Calculated properties

crystal & space group & system & theory & result & measured \\
\hline
orthorhombic Bi2TeO6 & Cmce & Zr_Te & the study of a defect (r2SCAN, against HSE06's band edges) & defect's formation energy in mid-gap, under the growth that favours it 1.55 eV & - \\
Hf2ZrIrN & Cmcm & - & r²SCAN & volume 17 Å³/atom & - \\
triclinic Na4Ge2Te5 & P-1 & - & r²SCAN & net magnetic moment 0.0 μB/atom & - \\
orthorhombic Y3Au & Pnma & - & GGA-PBEsol & net magnetic moment 0.0 μB/atom & - \\
(001) monoclinic Gd7YGa8O24 surface & Cm & - & r²SCAN & surface energy 1.4 J/m2 & - \\
Nb4Ni2C & Fd-3m & (111) surface & r²SCAN & adsorption energy of whole H2O in r2SCAN -1.11 eV & - \\
monoclinic Ca2Ni3O8 & C2/m & - & r2SCAN+U+rVV10 & calculated least direct gap 1.43 eV & - \\
(102) monoclinic TiSeCl surface & P2_1/m & - & r2SCAN+rVV10 & surface energy 0.3 J/m2 & - \\
triclinic Pt7Sn8ReS8 & P1 & - & r²SCAN & density 9.72 g/cm³; energy above competing phases 96 meV/atom; cohesive energy 4.59 eV/atom & - \\
orthorhombic RhIrO4 & Cmmm & - & r²SCAN & net magnetic moment 0.0 μB/atom & - \\
monoclinic Cu2HgSnTe2Se2 & C2 & - & r²SCAN & density 6.52 g/cm³; energy above competing phases 24 meV/atom; cohesive energy 2.89 eV/atom & - \\
(0001) hexagonal perovskite Ba5Nb4O15 surface & - & - & r²SCAN & surface energy 0.7 J/m2 & - \\
Y7Rh3 & P63mc & (10-10) surface & r²SCAN & adsorption energy of O by r2SCAN -3.43 eV; adsorption energy of C by r2SCAN 1.06 eV; adsorption energy of C less that of O by r2SCAN 4.486 eV & - \\
tetragonal ordered AgCd0.5Zn0.5 & P4/mmm & neutral V_Zn, Zn-rich & r2SCAN+rVV10 & formation energy 0.6 eV & - \\
orthorhombic TlSr7Mg16O24 & Fmmm & - & r²SCAN & net magnetic moment 0.0 μB/atom & - \\
trigonal Mg2In2S5 & P-3m1 & - & r²SCAN & bulk modulus 31 GPa & - \\
tetragonal Cs2YbCl4 & I4/mmm & - & r2SCAN+rVV10 & bulk modulus 22 GPa & - \\
tetragonal Ag2ZnSiTe4 & I-4 & - & QSGW with the vertex & band gap by QSGW with the vertex 1.89 eV; least direct gap by QSGW with the vertex 1.89 eV & - \\
orthorhombic ordered Cd0.75Zn0.25O & Pmn2_1 & - & a fit to the RPA's screening (on r2SCAN's bands) & inverse range of the screening 1.27 Å⁻¹ & - \\
rhombohedral potassium niobate & R3m & - & r²SCAN & volume 13 Å³/atom & KNbO3 (P4mm): volume 12.98 Å³/atom (diffraction) \\
orthorhombic lithium tantalate & Pnma & - & HSE & calculated least direct gap 4.27 eV; calculated band gap with spin-orbit coupling 4.27 eV & LiTaO3 (R3c): smallest direct gap 4.9 eV (298 K), band gap 4.7 eV \\
tetragonal Ga2TeSe2 & I4_1md & start: r²SCAN & G₀W₀@r2SCAN & least direct gap by G0W0 from r2SCAN 3.09 eV; excess of the least direct gap over the band gap by G0W0 from r2SCAN 0.02 eV & - \\
tetragonal Nb5S4 & I4/m & - & r2SCAN+rVV10 & shear modulus 66 GPa; Young's modulus 173 GPa & - \\
Cr2B & I4/mcm & (332) surface, no spin & r²SCAN & work function 4.7 eV & Cr2B (phase not stated): work function 2.46 eV (thermionic emission) \\